Computed values

LaZn4Pd [F-43m] by HISS => calculated bandgap energy 0.00 eV
RbMgAgTe2 [I-4m2], +1% uniaxial strain along [001] by HSE06 => calculated bandgap energy 2.30 eV
GaAlNP [R3m], -1% biaxial strain in the (0001) plane by r2SCAN => calculated bandgap energy 0.00 eV
2H-silver aluminate, +3% uniaxial strain along [0001] by HISS => calculated bandgap energy 3.26 eV; vs lab value: unstrained AgAlO2 (Pna21): band gap = 2.95 eV (powder)
RbPbSbCl6 [P312] by HSE06 => calculated bandgap energy 3.84 eV
InGa3AlAs2Sb3 [Cm], at 1.5 GPa by HSE06 => calculated bandgap energy 0.98 eV
NbRe4 [I4/mmm] by HSE06 => calculated bandgap energy 0.00 eV
Ti3HfC2N2 [Cmmm] by optB88-vdW => calculated bandgap energy 0.00 eV
cubic barium zirconate, -2% uniaxial strain along [001] by QSGW => calculated bandgap energy 5.55 eV; vs lab value: unstrained BaZrO3 (cubic perovskite, Pm-3m): band gap = 4.8 eV (powder, UV-visible spectroscopy)
Ti2Ga [P-62m] by LDA => calculated bandgap energy 0.00 eV
KMgVO4 (potassium magnesium vanadate) [Cmcm] by HSE06 => calculated bandgap energy 5.02 eV
SnO2 [I4/m] by HSE06 => calculated bandgap energy 3.72 eV; vs lab value: SnO2 (P42/mnm): band gap = 3.6 eV (bulk)